DFT results

Crystal  Symmetry  Case  Method  Remark  Result  lab value
Ba2AuSb  Fm-3m  +4.5% biaxial strain in the (001) plane  GGA-PBEsol  -  cell volume per atom 35.6 Å³ per atom  -
cubic perovskite rubidium magnesium chloride  -  -0.5% (110) biaxial strain  r2SCAN+D4  -  cell volume per atom 24.6 Å³ per atom  unstrained RbMgCl3 (P63/mmc): volume 25.54 Å³/atom (diffraction)
Pt2AgAu  #10  +2% (001) biaxial strain  HSE  -  cell volume per atom 16.4 Å³ per atom  -
bixbyite indium(III) oxide  #206  +2.4% (001) biaxial strain  PET-OMAD-S+D3(BJ) (machine-learned potential)  -  strain energy 10.61 meV atom⁻¹; half-trace of the in-plane stress tensor (compression negative) 5.350 GPa  -
CdI2-type tin(IV) selenide  -  -  DFT-LDA  doubtful: it relaxed to a cell whose proportions differ from the given one's by over 8%  E_f -0.36 eV atom⁻¹  formation enthalpy -124.7 kJ/mol (298 K)
W2RuCu  #65  -  PET-OMAD-S (machine-learned potential)  -  bulk modulus B 271 GPa  -
Sc2AlN3  #71  -  PET-MAD-S 1.6+D3(BJ) (machine-learned potential)  -  cell volume per atom 10.2 Å³ per atom  -
In2Al2SbAs3  #115  uniaxial [001] strain of +1.5%  HSE  -  calculated bandgap energy 0.95 eV  -